Simulation summary

Q: What does HSE06@PBE give for Al2 Ba1 O6 Zr1 [P2_1/m, #11]?
A: The theoretical lowest direct band-gap energy E_dir is 4.402 eV.

Q: What does GGA-PBEsol give for rhombohedral germanium(II) selenide [R3m, #160] (+1% equibiaxial strain in (0001))?
A: The lowest optical phonon frequency at Γ (imaginary shown as negative) is 41.68 cm⁻¹.

Task: estimate the GGA-PBE result for RhAuPb4 [I422] (-0.8% uniaxial strain along [110]).
Answer: cell volume per atom 25.0 Å³ per atom

Q: What does GGA-PBEsol give for huebnerite manganese tungsten oxide (+1.5% equibiaxial strain in (100)) (remark: doubtful)?
A: The theoretical band-gap energy is 0.53 eV.

Task: estimate the HSE06@PBE result for C2 Na2 Pt1 [P-3m1, #164].
Answer: theoretical lowest direct band-gap energy E_dir 1.080 eV

Task: estimate the GGA-PBEsol result for matlockite-type BaFI [P4/nmm] (-0.8% uniaxial strain along [100]).
Answer: c-axis length 7.922 angstrom, ρ_calc 5.661 g/cm3, average nearest-neighbor distance 2.948 angstrom, shortest Ba nearest-neighbour distance 2.652 angstrom, longest Ba–X distance (X = first-shell neighbor) 2.669 angstrom and average Poisson strain 0.323 %
Experimentally, BaFI (P4/nmm) has a density of 5.45 g/cm³ (Eu-doped). Experimentally, unstrained BaFI (E0_1 type, P4/nmm) has a = 4.66, c = 7.95 Å.

Q: What does MACE-MPA-0 (machine-learned potential) give for Ga1 N3 Sc1 Y1 [Imm2, #44]?
A: The formation energy is -1.13 eV atom⁻¹.

Task: estimate the GGA-PBEsol result for indium metal [P6_3/mmc, #194] (input structure in space group P63/mmc) (remark: doubtful).
Answer: electronic density of states near the Fermi level (within about 0.2 eV) 0.456 states/eV per atom and ⟨vF⟩ 10.39 10⁵ m/s

Task: estimate the HSE result for Ba2 Co1 Mo1 O6 [Fm-3m, #225].
Answer: highest spin magnetic moment among all atomic sites 2.735 μB
Experimentally, it has an ordered moment of 2 μB (for Co, 4 K, neutron diffraction).

Task: estimate the r²SCAN result for Co1 La2 Mn1 Pb2 [P-4m2, #115].
Answer: total magnetic moment per atom 0.98 μB per atom

Q: What does GGA-PBEsol give for lithium indate [P4_12_12, #92]?
A: The lattice parameter along the a axis is 5.705 angstrom, the c-axis length is 6.620 angstrom, the ρ_calc is 4.739 g/cm3 and the average nearest-neighbor distance is 1.968 angstrom.

Task: estimate the HSE06@PBE result for Hg6Si2O7 [C2/m] (-1% biaxial strain in the (010) plane).
Answer: theoretical lowest direct band-gap energy E_dir 2.797 eV

Q: What does LDA give for c-boron nitride?
A: The cell volume per atom is 5.7 Å³ per atom.
As measured, it has a volume of 5.91 Å³/atom (diffraction).

Q: What does GGA-PBEsol give for In1 N4 Sc2 Y1 [I-4m2, #119] (uniaxial [001] strain of -1%)?
A: The cell volume per atom is 12.3 Å³ per atom.

Q: What does EAM (force field) give for Ag1 Al1 Co1 Ti1 [P4mm, #99] (remark: doubtful: it relaxed to a cell whose proportions differ from the given one's by over 8%)?
A: The cell volume per atom is 15.7 Å³ per atom.

Q: What does Tersoff (force field) give for Ge3 Si5 [P3m1, #156] (under biaxial strain of -1.5% in the (0001) plane, other dimensions fixed)?
A: The lowest optical phonon frequency at Γ (imaginary shown as negative) is 81.68 cm⁻¹.

Q: What does revPBE give for Cs2 H6 In1 Ti1 [Fm-3m, #225]?
A: The electronic density of states near the Fermi level (within about 0.2 eV) is 0.659 states/eV per atom, the degree of spin polarisation around EF is 100 % and the highest spin magnetic moment among all atomic sites is 0.682 μB.

Q: What does GGA-PBE give for H6 La1 O6 Y1 [P-6, #174] (under biaxial strain of +2.4% in the (0001) plane, other dimensions fixed)?
A: The average electron effective mass is 0.52 m0.

Task: estimate the r²SCAN result for Al1 Cu2 In1 Se4 [I-4, #82].
Answer: theoretical lowest direct band-gap energy E_dir 0.713 eV

Task: estimate the GGA-PBEsol result for Al2 Ga1 In2 P5 [Cm, #8] (under biaxial strain of +2.25% in the (100) plane, other dimensions fixed).
Answer: theoretical lowest direct band-gap energy E_dir 1.326 eV

Q: What does rSCAN give for rhombohedral BaTiO3 [R3m]?
A: The theoretical band-gap energy is 2.96 eV.
Experiment gives BaTiO3 (perovskite, P4mm) a band gap of 3.3 eV (approximate).

Task: estimate the r²SCAN result for In2GaAlP4 [P-4m2] (-1% biaxial strain in the (001) plane).
Answer: lattice parameter along the a axis 3.967 angstrom, c-axis length 11.52 angstrom, ρ_calc 4.124 g/cm3, average nearest-neighbor distance 2.416 angstrom, shortest P nearest-neighbour distance 2.377 angstrom and longest P–X distance (X = first-shell neighbor) 2.529 angstrom

Task: estimate the GGA-PBEsol result for Ga1 In2 Se1 Te2 [P3m1, #156] (under biaxial strain of -4.5% in the (0001) plane, other dimensions fixed).
Answer: electronic density of states near the Fermi level (within about 0.2 eV) 0.385 states/eV per atom and avg. in-plane stress (+ = tension) -6.228 GPa

Q: What does HSE06@PBE give for YTaO4 [P-4m2] (at 7.5 GPa)?
A: The theoretical band-gap energy is 4.34 eV.
Measurements on YTaO4 (phase not stated) at ambient pressure find an optical gap of 5.2 eV (luminescence excitation spectrum).

Q: What does GGA-PBEsol give for InSc2AlN4 [P-4m2] (+0.75% biaxial strain in the (001) plane)?
A: The lowest optical phonon frequency at Γ (imaginary shown as negative) is 104.9 cm⁻¹, the orientationally averaged electronic relative permittivity εr,∞ is 6.524 and the isotropically averaged refractive index n(λ → ∞) is 2.554.

Task: estimate the GGA-PBEsol result for Ag1 Cu5 Sn2 [Pm, #6].
Answer: cell volume per atom 14.6 Å³ per atom

Task: estimate the r²SCAN result for Cd4ZnSe5 [I-4m2] (+1.6% uniaxial strain along [001]).
Answer: theoretical lowest direct band-gap energy E_dir 1.069 eV

Q: What does GGA-PBEsol give for rhombohedral potassium metaniobate [R3m, #160]?
A: The ρ_calc is 4.654 g/cm3, the average nearest-neighbor distance is 2.070 angstrom, the lattice parameter along the a axis is 5.658 angstrom, the c-axis length is 6.949 angstrom and the K-site bond length averaged over the 6 nearest neighbours is 2.791 angstrom.
Experimentally, KNbO3 (distorted perovskite, Amm2) has a density of 4.62 g/cm³.

Q: What does GGA-PBEsol give for magnesium monosulfide [F-43m, #216] (remark: without LO-TO splitting)?
A: The top zone-centre optical mode is 334 cm⁻¹.
When MgS (Fm-3m) is measured, the highest zone-centre phonon is 240 cm⁻¹ (infrared spectroscopy).

Q: What does PET-OMAD-S (machine-learned potential) give for I1 Sb1 Sn2 [P-6m2, #187]?
A: The cell volume per atom is 32.7 Å³ per atom.

Task: estimate the LDA result for Ti1 W1 Zn6 [P4/mmm, #123] (+3% equibiaxial strain in (001)).
Answer: lattice parameter along the a axis 3.887 angstrom, c-axis length 7.397 angstrom, ρ_calc 9.271 g/cm3, average nearest-neighbor distance 2.682 angstrom, shortest Zn nearest-neighbour distance 2.682 angstrom and longest Zn–X distance (X = first-shell neighbor) 2.749 angstrom

Task: estimate the optB86b-vdW result for Ga2 Se1 Te1 [P-6m2, #187] (under 4 GPa pressure) (remark: doubtful: the gap is so narrow that the bands may be crossed or inverted).
Answer: theoretical lowest direct band-gap energy E_dir 0.340 eV
When GaTe0.5Se0.5 (alloy, monoclinic, C2/m) is measured, the band gap is 1.8 eV (nanostructure, photoluminescence).